NiSi (nickel monosilicide) (Pmmn); PET-OMAD-S (machine-learned potential); volume: 11.3 Å³ per atom [lab value: NiSi (Pnma): volume 12.09 Å³/atom (diffraction)]
TlMnLaMoO6 (F-43m); LDA (remark: doubtful: it includes the strain energy of another functional's geometry); energy of formation: -2.25 eV per atom
IrCu2Al3 (Fmm2), at 1.5 GPa; LDA; density of states within about 0.2 eV of the Fermi level: 0.328 states/eV per atom
InAgO (Cmme); PBEsol; density of states within about 0.4 eV of the Fermi level: 0.128 states/eV per atom
Cd6Se5Te (P3m1); r2SCAN; energy of formation: -0.72 eV per atom
VHfO4 (Cmmm), +1.6% uniaxial strain along [100], other dimensions held; SevenNet-0 (machine-learned potential); energy relative to the unstrained cell: 3.670 meV/atom; uniaxial stress, positive in tension: 6.172 GPa
Rh2O3(II)-type indium sesquioxide; r2SCAN (remark: doubtful); hole mass (harmonic mean over directions): 2.282 m_e
Cd3BeS2Se2 (P3m1); RPBE; volume: 25.3 Å³ per atom
Mn3OF5 (C2/m); r2SCAN; net moment: 1.56 μB per atom
CSi3 (P3m1); LDA (remark: without LO-TO splitting); top optical phonon: 724 cm⁻¹
CdZnO2 (P-6m2), on the lattice of MgZnO2; MS2; density of states within about 0.2 eV of the Fermi level: 0.025 states/eV per atom
c-zirconium oxide; LDA; calculated band gap: 3.33 eV [lab value: band gap 5.8 eV (cubic fluorite, indirect)]
LaBO3 (lanthanum borate) (Pnma), at 3 GPa; SevenNet-0 (machine-learned potential) (remark: without LO-TO splitting); top optical phonon: 1337 cm⁻¹
CuAu-ordered GaInP2 (P-4m2), +2.4% biaxial strain in the (001) plane, other dimensions held; PBEsol (remark: doubtful); mean electronic relative permittivity: 12.40
BiOBr (bismuthyl bromide) (Pnma), +0.75% biaxial strain in the (001) plane; PET-OMat-S (machine-learned potential); energy relative to the unstrained cell: 0.543 meV/atom; mean in-plane stress, positive in tension: 0.484 GPa
ScAgO2 (I4_1/amd); vdW-DF; mean electron mass: 0.35 electron masses